## AgInSe2 (AISe) [P4/mmm]
GGA-PBE results
remark: doubtful
Fermi velocity averaged over the Fermi surface: 7.271 10⁵ m/s

## Li4H3O3I [P21/m]
PBE+D3(BJ) results
calculated E_g (direct): 4.364 eV

## LiGaS2 (lithium gallium disulfide) [P3m1]
GGA-PBEsol results
remark: doubtful
average electronic part of the relative permittivity: 5.320

## Rb3NiV2O8 [P-3m1]
r²SCAN results
magnetic moment: 0.21 μB/atom

## MnFe2Ge [Fm-3m]
GGA-PBEsol results
remark: not the ground state
mean density of states in a window of roughly ±0.2 eV centred on E_F: 1.023 states/eV per atom
Fermi velocity averaged over the Fermi surface: 1.393 10⁵ m/s
degree of spin polarisation around E_F: 93.48 %
highest spin moment of any atom: 2.453 Bohr magnetons

## Al7As3Sb4 [Cm]
PET-OMAD-S (machine-learned potential) results
lowest q = 0 optical phonon frequency ν_opt (minus sign if imaginary): 53.06 1/cm

## ordered Ge0.5Si2.5N4 [Pm], -3% biaxial strain in the (001) plane, other dimensions held
GGA-PBEsol results
mean nearest-neighbour distance: 1.711 Å
minimum distance from Si to its nearest neighbors: 1.697 Å
d_max from Si to its first coordination shell: 1.734 Å

## LaIn2N3 [P-3m1], P-3m1 order with 33% unlike pairs
PET-OMAD-S (machine-learned potential) results
atomic volume: 14.2 A^3/atom

## KBeN [Cmce]
PET-MAD-S 1.6 (machine-learned potential) results
Voigt–Reuss–Hill shear modulus: 49.03 GPa
Hill Young's modulus E_H: 115.7 GPa
Poisson's ratio (Voigt–Reuss–Hill average): 0.180
v_L (polycrystal): 7.009 km/s
aggregate shear-wave velocity V_S: 4.378 km/s
Debye temperature (elastic): 603.9 K

## LiAlSn2O6 [R3]
MACE-MPA-0 (machine-learned potential) results
remark: without LO-TO splitting
highest phonon wavenumber at q = 0 (without LO–TO splitting): 659 1/cm

## VHfTaS6 [P3m1]
PBE+D3(BJ) results
density ρ: 5.918 g/cm3
mean nearest-neighbour distance: 2.453 Å
a-axis lattice constant: 3.394 Å
length of lattice vector c: 16.95 Å
⟨d⟩ from the S site to its 3 NNs: 2.453 Å

## PtTe2 [P-3m1]
LDA results
mean density of states in a window of roughly ±0.2 eV centred on E_F: 0.420 states/eV per atom
Fermi velocity averaged over the Fermi surface: 5.907 10⁵ m/s

## rock-salt SnS [Fm-3m]
GGA-PBEsol results
atomic volume: 23.6 A^3/atom
expt.: volume 24.39 Å³/atom (diffraction)

## 1T-hafnium(IV) sulfide [P-3m1]
HSE06 results
calculated E_g (direct): 2.691 eV

## SrTiO3 [P4/mbm]
LDA results
remark: doubtful: it includes the strain energy of another functional's geometry
E_form: -3.58 eV per atom
expt.: SrTiO3 (Pm-3m): formation enthalpy -1672.4 kJ/mol, or -3.4666 eV/atom (298 K)

## InSc3O6 [R3]
GGA-PBEsol results
hole effective mass (harmonic mean over directions): 2.453 mₑ

## defect chalcopyrite zinc gallium sulfide, -1% biaxial strain in the (001) plane
SCAN results
hole effective mass (harmonic mean over directions): 0.477 mₑ

## TiTaN2 [P-3m1], at 15 GPa
GGA-PBEsol results
atomic volume: 9.7 A^3/atom

## Mn3Co3Sn2 [Amm2], -3% biaxial strain in the (001) plane, other dimensions held
GGA-PBE results
mean nearest-neighbour distance: 2.496 Å
minimum distance from Co to its nearest neighbors: 2.446 Å
d_max from Co to its first coordination shell: 2.904 Å

## heazlewoodite (trinickel disulphide)
WC results
calculated electronic band gap: 0.00 eV
expt.: band gap 0 eV (a metal, no gap)

## Ta6CAsN4 [Pm], +1% uniaxial strain along [100]
MACE-MPA-0 (machine-learned potential) results
elastic strain energy: 0.415 meV atom⁻¹
uniaxial stress (tension positive): 1.026 GPa

## ZnSnO3 (zinc tin trioxide) [C2/m], +1.5% uniaxial strain along [001]
rigid-ion Morse (force field) results
atomic volume: 12.2 A^3/atom

## Mn3Fe3Sn2 [P-6m2]
SevenNet-l3i5 (machine-learned potential) results
second-order elastic constant C44: 51.25 GPa

## YZnGaO4 [R3m], +1.6% biaxial strain in the (10-10) plane
GGA-PBEsol results
electron effective mass m*: 0.33 mₑ

## Ru3Ni [Pmmm], +2% biaxial strain in the (001) plane
GGA-PBEsol results
a-axis lattice constant: 2.694 Å
b lattice parameter: 3.780 Å
length of lattice vector c: 5.122 Å
density ρ: 11.52 g/cm3
mean nearest-neighbour distance: 2.525 Å
minimum distance from Ni to its nearest neighbors: 2.561 Å

## Ru2PdNi2Si10 [R3m]
PET-OMat-S (machine-learned potential) results
lowest q = 0 optical phonon frequency ν_opt (minus sign if imaginary): 41.40 1/cm

## TlGaSSe, free-standing 2D crystal
HSE06@PBE results
remark: doubtful
electron affinity (EA): 3.88 eV

## PdNi3Ge2Si2 [Pm], +1% uniaxial strain along [001]
GGA-PBEsol results
a-axis lattice constant: 5.304 Å
b lattice parameter: 3.411 Å
length of lattice vector c: 5.848 Å
density ρ: 7.597 g/cm3
mean nearest-neighbour distance: 2.325 Å
minimum distance from Si to its nearest neighbors: 2.296 Å

## TaMoP2Cl2 [P-6m2]
PBE+D3(BJ) results
atomic volume: 17.3 A^3/atom

## LiMg [P-6m2], +0.75% biaxial strain in the (10-10) plane
MEAM (force field) results
remark: without LO-TO splitting
highest phonon wavenumber at q = 0 (without LO–TO splitting): 222 1/cm

## Cu2WS4 [P-42m], -3% biaxial strain in the (001) plane
PBE0 results
calculated E_g (direct): 3.263 eV

## ordered PtSi0.25Ge0.75 [Pm]
MACE-MPA-0 (machine-learned potential) results
remark: without LO-TO splitting
highest phonon wavenumber at q = 0 (without LO–TO splitting): 338 1/cm